crystal & symmetry & case & measured & theory & remark & result \\
\hline
CuNbO$_{3}$ & P2$_{1}$/c & (001) in-plane biaxial strain of -1% & unstrained CuNbO3 (C2/m): smallest direct gap 2.09 eV (powder, diffuse reflectance) & evGW@r2SCAN & - & calculated smallest direct gap 1.697 eV; median of the optical transition energies 5.725 eV \\
Ag$_{3}$NbS$_{2}$Se$_{2}$ & Cmm2 & - & - & RS-DDH & - & calculated smallest direct gap 2.969 eV \\
Nb$_{2}$Re$_{2}$S$_{7}$Te & Pm & - & - & r2SCAN+D3(BJ) & - & calculated smallest direct gap 1.193 eV \\
Ga$_{4}$BPAs$_{4}$ & Imm2 & (100) in-plane biaxial strain of +2% & - & r2SCAN & - & calculated smallest direct gap 0.486 eV \\
BaGeV$_{2}$O$_{8}$ & P$\bar{3}$m1 & - & - & r2SCAN & - & calculated smallest direct gap 3.563 eV \\
Ba2AlSnP & P21/m, monoclinic & - & - & SG4 & doubtful: the gap is so narrow that the bands may be crossed or inverted & calculated smallest direct gap 0.144 eV \\
C$_{9}$H$_{10}$As$_{2}$ & P2$_{1}$ & - & - & GLLB-SC & - & calculated smallest direct gap 4.828 eV \\
Pb$_{2}$Cd$_{6}$Se$_{7}$S & Cm & - & - & r2SCANh & - & calculated smallest direct gap 1.510 eV \\